P-AuBr (+1.6% biaxial strain in the (001) plane) was studied in GW (G0W0 from PBE), where its computed smallest direct gap equals 2.666 eV.
Within PBE0, Zn3HgSeSTe2 [P3m1] is found to have a computed smallest direct gap of 0.883 eV.
Within HSE06@PBE, Na2TaNO6 [R32] is found to have a computed band gap of 3.20 eV.
Within PET-MAD-S 1.6 (machine-learned potential), orthorhombic Ir1 Pt1 Re1 V1 [Pmm2, No. 25] (-4.5% biaxial strain in the (001) plane) is found to have a volume of 13.3 Å³ per atom.
Within LDA, hexagonal N2 S1 Sn2 [P6_3/mmc, No. 194] (remark: doubtful: it includes the strain energy of another functional's geometry) is found to have a formation energy of -0.02 eV per atom.
monoclinic Bi1 Cu1 Ni3 Sn2 [Cm, No. 8] (-2% uniaxial strain along [001]) was studied in PBEsol, where its longest distance from Bi to its first shell of neighbours equals 2.840 Å and its mean transverse strain equals 0.775 %.
Within MACE-MPA-0 (machine-learned potential), tetragonal O6 Pb2 Ru1 Zr1 [P4mm, No. 99] (at 8 GPa) is found to have an enthalpy relative to the Fm-3m structure of 40.52 meV/atom.
Within PET-OMat-S (machine-learned potential), cubic Al2 Cd1 S4 [Fd-3m, No. 227] (on the lattice of ZnAl2S4) is found to have a lowest optical phonon at the zone centre (negative if imaginary) of 85.01 cm⁻¹.
Within PET-MAD-S 1.6 (machine-learned potential), hexagonal Ge1 In1 [P6_3/mmc, No. 194] is found to have a formation energy of 0.26 eV per atom.
tetragonal ordered Rb0.6Na0.4Br [I4/mmm, No. 139] (at 6 GPa) was studied in PBE, where its hole mass (harmonic mean over directions) equals 1.523 m_e.
tetragonal Cu2 La1 Si2 [I4/mmm, No. 139] was studied in r2SCAN, where its lattice constant a equals 4.145 Å, its lattice constant c equals 9.908 Å, its density equals 6.286 g/cm³, its mean distance to the nearest neighbour equals 2.576 Å, its shortest distance from La to its first shell of neighbours equals 3.173 Å and its longest distance from La to its first shell of neighbours equals 3.230 Å. Experiment gives Cu2 La1 Si2 (I4/mmm) a = 4.152, c = 9.932 Å (ThCr2Si2 type, powder, 300 K, X-ray diffraction).
Er4NiIn [F-43m] was studied in PBE, where its volume equals 25.2 Å³ per atom.
KNaCr2Se4 [C2/m] (spins ferromagnetic) was studied in HSEsol, where its net magnetic moment equals 0.75 μB per atom.
Within TPSS, orthorhombic As1 Bi3 Ga2 In2 [Imm2, No. 44] (at 0.5 GPa) is found to have a density of states within about 0.2 eV of the Fermi level of 0.508 states/eV per atom.
spinel CdAl2O4 was studied in LDA, where its computed smallest direct gap equals 2.844 eV.
Within PBE, cubic Ge2 O6 Sc1 Ta1 [Fm-3m, No. 225] is found to have a mean electron effective mass of 0.29 electron masses.
Within PBE, CuAu-ordered GaAs0.5Sb0.5 [P-4m2, No. 115] (Pm order with 67% unlike pairs) is found to have a density of 5.201 g/cm³ and a mean distance to the nearest neighbour of 2.565 Å.
rhombohedral In1 O4 Sc1 Zn1 [R3m, No. 160] (+1.5% biaxial strain in the (11-20) plane) was studied in PBEsol, where its energy relative to the unstrained cell equals 3.479 meV/atom and its mean in-plane stress, positive in tension equals 3.126 GPa.
Within LDA, monoclinic Ge2 Mg1 Sb4 Sn1 [Cm, No. 8] is found to have a volume of 25.0 Å³ per atom.
Pb3HfZr2S9 [P3m1] was studied in MACE-MPA-0 (machine-learned potential) (remark: without LO-TO splitting), where its highest zone-center phonon frequency equals 383 cm⁻¹.
Within HSE06@PBE, rhombohedral ordered Cd0.5Zn0.5S0.5Se0.5 [R3m, No. 160] (on the lattice of HgZnSSe) is found to have a computed band gap of 1.88 eV. When Cd0.5Zn0.5S0.5Se0.5 (wurtzite, P63mc) is measured, the band gap is 2.45 eV (film, 300 K, optical transmission).
A15 Mo3Al [Pm-3n, No. 223] (-2.4% biaxial strain in the (001) plane) was studied in r2SCAN, where its volume equals 14.6 Å³ per atom.
Pb3ZrTi2O9 [Pmm2] (+3% biaxial strain in the (100) plane, other dimensions held) was studied in LDA, where its mean distance to the nearest neighbour equals 2.021 Å, its shortest distance from Ti to its first shell of neighbours equals 1.747 Å and its longest distance from Ti to its first shell of neighbours equals 2.008 Å.
CoNiSi2 [P21] was studied in LDA, where its volume equals 10.5 Å³ per atom.
hexagonal Sb1 Te4 Y1 [P-6m2, No. 187] was studied in SevenNet-0 (machine-learned potential) (remark: doubtful: it relaxed to a cell whose proportions differ from the given one's by over 8%), where its volume equals 35.8 Å³ per atom.
Within PBEsol, Sc2AlGaO6 [Cm] is found to have a volume of 11.5 Å³ per atom.
hexagonal S1 Ti1 [P6_3mc, No. 186] was studied in PBE (remark: doubtful), where its density of states within about 0.2 eV of the Fermi level equals 0.571 states/eV per atom.
Within HSE03, trigonal C1 Mo1 N3 Ta1 Ti2 [P3m1, No. 156] is found to have a computed band gap of 0.00 eV.
Within PBEsol, zinc blende CdTe [F-43m, No. 216] (remark: doubtful) is found to have a static dielectric constant of 12.2. In experiments on CdTe (F-43m), the static permittivity is 10.6.
Within PBE, an ultrathin sheet of Hf1 Se4 Sn1 (+2% uniaxial strain along a shortest lattice vector) is found to have a transverse strain in the plane of -0.811 %.
NbW3C2N2 [Pmm2] (-2% biaxial strain in the (001) plane) was studied in r2SCAN (remark: doubtful), where its energy relative to the unstrained cell equals 24.45 meV/atom.
Within PBEsol, rock-salt CsBr [Fm-3m] is found to have a density of 3.808 g/cm³, a mean distance to the nearest neighbour of 3.593 Å, a lattice constant a of 7.187 Å and a mean distance from the Br site to its 6 nearest neighbours of 3.593 Å. In experiments on it, a = 7.23 Å (β, rock-salt). In experiments on CsBr (phase not stated), the density is 4.44 g/cm³ (cubic).